First-principles data

According to HSE, Rb2K2OI2 (I4/mmm) has a calculated electronic band gap of 2.4 eV.

At the r²SCAN level, Li2MgSnSe4 (I-4) shows a crystallographic density D$_x$ of 3.80 g cm⁻³, a ΔE vs. competing phases of -13 meV per atom and an energy of cohesion of 3.38 eV per atom. When Li2MgSnSe4 (orthorhombic) is measured, the density is 3.867 g/cm³ (calculated from X-ray cell).

At the r²SCAN level, La$_5$Sn$_3$ (P6$_3$/mcm) shows a maximum local magnetic moment of 0.33 μB, a magnetization of 0.12 T, a magnitude of the spin polarisation of the Fermi-level density of states of 63 % and an energetic preference for ferromagnetism over the lowest-lying alternative ordering of 12 meV per magnetic atom.

According to r²SCAN, the (112) face of HfMnGe (Pnma) has a surface energy per unit area of 1.8 J m-2.

According to r²SCAN, Y$_6$VO$_{12}$ (R$\bar{3}$) has a crystallographic density D$_x$ of 5.17 g cm⁻³, a ΔE vs. competing phases of 99 meV per atom, an energy of cohesion of 6.83 eV per atom and a density of states at the Fermi level of 0.45 per eV per atom.

At the r2SCAN+rVV10 level, TiRhAs (Pnma) shows a total magnetic moment per atom of 0.0 Bohr magnetons per atom.

At the r²SCAN level, Ti2CoNi (Fm-3m) shows a calculated electronic band gap of 0.0 eV.

At the r2SCANh level, Sr$_4$PbO$_6$ (R$\bar{3}$c) shows a calculated electronic band gap of 3.4 eV.

According to a photovoltaic cell's simulation (drift-diffusion, with HSE06's gap and AMSET on r2SCAN's bands), SbAs$_3$Te$_6$ (P2$_1$/m) has a solar cell efficiency of 0.92 %, a J–V curve fill factor under solar irradiation of 32 %, a short-circuit current per unit incident power under solar illumination of 526 mA/W and an open-circuit voltage (V$_{OC}$) in sunlight of 0.05 V.

At the r2SCAN+rVV10 level, B$_4$C (Cm) shows a crystallographic density D$_x$ of 2.55 g cm⁻³, a ΔE vs. competing phases of -45 meV per atom and an energy of cohesion of 6.71 eV per atom. As measured, B4C (R-3m) has a density of 2.51 g/cm³ (over 99% pure). As measured, B4C (rhombohedral, R-3m) has a cohesive energy of 6.36 eV per atom (atomization energy from thermochemical data at 298 K).

At the r²SCAN level, Zr$_2$InC MAX phase (P6$_3$/mmc) shows a total magnetic moment per atom of 0.0 Bohr magnetons per atom.

According to r²SCAN, VMnFe$_4$Si$_2$ (R$\bar{3}$m) has a bulk modulus B of 243 GPa.

According to r2SCAN+rVV10, PdPS (Pbcn) has a total magnetic moment per atom of 0.0 Bohr magnetons per atom.

According to r2SCAN+rVV10, orthorhombic Hg3AsBr3 (Pnma) has a ΔE$_f$ of -0.4 eV per atom.

At the HSE06+D3 level, ZrAsS (P4/nmm) shows a total magnetic moment per atom of 0.0 Bohr magnetons per atom.

At the r2SCAN+rVV10 level, BaSe$_2$S (P2$_1$) shows a cell volume per atom of 27 Å3/atom.

According to r²SCAN, the (11$\bar{2}$0) face of Mn$_6$Co$_6$Ga$_3$Ge (R$\bar{3}$m) has a surface energy per unit area of 1.8 J m-2.

According to r2SCAN+rVV10, the (11$\bar{2}$0) face of AlSiCN (P3m1) has a surface energy per unit area of 2.9 J m-2.

According to r²SCAN, the (121) face of SrMg$_5$Sn$_2$ (Immm) has a vacuum work function of 3.7 eV.

According to r2SCAN, harmonic, Gd3Pd4Zn4 (Immm) has a lowest optical phonon frequency ω$_{opt}$(Γ) in r2SCAN (< 0 if imaginary) of 55 cm-1, a max. phonon frequency at q = 0 (r2SCAN, without NAC) of 202 cm-1, a r2SCAN frequency of the softest cell-doubling mode (imaginary shown as negative) of 4 cm-1, a most negative vibrational frequency with the r2SCAN meta-GGA (0 if all frequencies are real) of 0 cm-1, a highest r2SCAN phonon frequency of 216 cm-1 and a centre of gravity of the r²SCAN vibrational density of states of 115 cm-1.

At the r²SCAN level, MgZr$_4$Co$_2$In$_4$ (P2/m) shows a crystallographic density D$_x$ of 7.17 g cm⁻³, a ΔE vs. competing phases of 39 meV per atom, an energy of cohesion of 4.30 eV per atom and a density of states at the Fermi level of 0.52 per eV per atom.

At the r²SCAN level, the (30$\bar{3}$1) face of Nd$_2$Al$_3$Si (P6/mmm) shows a surface energy per unit area of 1.3 J m-2.

At the HSE level, Bi$_2$Ge$_2$Se$_5$ (P$\bar{3}$m1) shows a calculated direct band gap of 0.62 eV and a calculated electronic band gap E$_g$ with SOC included of 0.16 eV.

At the r²SCAN level, the (111) face of L12 TaIr$_3$ (Pm$\bar{3}$m) shows a surface energy per unit area of 2.9 J m-2.

According to LDA against the same mixture relaxed again, tetragonal Ta4ZnB (P4/mcc) (compare: mixture) has an energy above the competing phase assemblage in the local-density approximation of 12 meV per atom.

According to HSEsol, FeB$_2$ (Pnma) has a cell volume per atom of 7 Å3/atom. Experiment gives FeB2 (P6/mmm) a volume of 8.12 Å³/atom (diffraction).

According to r²SCAN, the (100) face of LiNb$_2$O$_5$ (Cmcm) has a surface energy per unit area of 0.8 J m-2.

According to HSE, SrZn$_2$O$_3$ (Immm) has a calculated electronic band gap of 3.0 eV.

At the the RPA on the volume (on r2SCAN's orbitals) level, NbFeSb (F$\bar{4}$3m) shows a V$_0$ (RPA) of 17.45 Å3/atom.

At the r2SCAN+rVV10 level, HgCd$_4$S$_5$ (I$\bar{4}$) shows a shear modulus μ of 15 GPa and an E of 43 GPa.

At the HSE level, 2H-MoSe$_2$ shows a calculated direct band gap of 1.87 eV. When MoSe2 (P63/mmc) is measured, the smallest direct gap is 1.57 eV (300 K, A exciton transition energy, exciton binding not added).

According to r²SCAN, CaCu$_4$Sn (F$\bar{4}$3m) has a ΔE$_f$ of -0.2 eV per atom.